Simulation summary

Si5GeN8 (Pm, #6), uniaxial strain ε = -0.75% along [100] / PET-MAD-S 1.6 (machine-learned potential) / V/N 10.7 Å³ per atom
Si2CGe (P3m1, #156), +1% isotropic strain within the (0001) plane / DFT-LDA / density of states within about 0.2 eV of the Fermi energy 0.149 states/eV per atom
HfS2 (Pa-3, #205) / DFT (PBEsol) / calculated band gap 0.35 eV [expt.: HfS2 (P-3m1): band gap = 1.9 eV]
ZrTi2N3 (Fmmm, #69) / DFT (PBE) / density of states within about 0.4 eV of the Fermi energy 0.389 states/eV per atom
BaTiO3 (Amm2, #38), +2% isotropic strain within the (100) plane / GW (G0W0 from PBE) / calculated band gap 4.08 eV [expt.: BaTiO3 (P4mm): band gap = 3.3 eV (n-type)]
3C-SiC (F-43m), -1% uniaxial strain along [001] / DFT-LDA / calculated band gap 1.19 eV [expt.: unstrained SiC (3C, F-43m): band gap = 2.39 eV (298 K)]
BN (P-6m2, #187), under 8 GPa pressure / GFN1-xTB (tight binding) / V/N 7.5 Å³ per atom [expt.: BN (F-43m) at ambient pressure: volume = 5.91 Å³/atom (diffraction)]
MgPbZn2Te4 (P-4m2, #115) / DFT (r2SCAN) / enthalpy of formation -0.56 eV per atom
PtCuAl (I4mm, #107) / DFT (r2SCAN) / density of states within about 0.2 eV of the Fermi energy 0.334 states/eV per atom / average vF 9.112 10⁵ m/s
HfSiC2 (P6_3mc, #186), (10-10)-plane biaxial strain: +1.5%, cell clamped out of plane / DFT (PBEsol) / lowest q = 0 optical phonon frequency ν_opt (minus sign if imaginary) 47.13 1/cm
ScAlO3 (R32, #155) / DFT (PBEsol) / ρ 3.968 g/cc / mean distance to the closest neighbouring atom 1.956 Å / unit cell dimension a 5.063 Å / lattice constant c 13.56 Å / mean Sc-site bond distance (CN = 6) 2.102 Å [expt.: ScAlO3 (perovskite, Pnma): density = 4.28 g/cm³]
Ta2O5 (Pmm2, #25) / DFT (PBE) / calculated band gap 2.14 eV [expt.: Ta2O5 (orthorhombic): band gap = 4.1 eV]
CrSeTe (P3m1, #156), sheared by +2.25% between the [0001] and [11-20] axes / DFT (PBEsol) / density of states within about 0.2 eV of the Fermi energy 0.521 states/eV per atom / average vF 4.366 10⁵ m/s / spin polarization ratio near the Fermi energy 55.22 % / maximum atom-resolved spin moment 2.460 μ_B
W2Se3S, two-dimensional (2D) nanosheet, biaxially strained in plane by +2% / GFN1-xTB (tight binding) (remark: without LO-TO splitting) / highest phonon wavenumber at q = 0 (without LO–TO splitting) 392 1/cm
CoFePt3Ni3 (P-4m2, #115) / DFT (PBE) / enthalpy of formation -0.12 eV per atom
PbSn (P2/c) / DFT-LDA / enthalpy of formation 0.05 eV per atom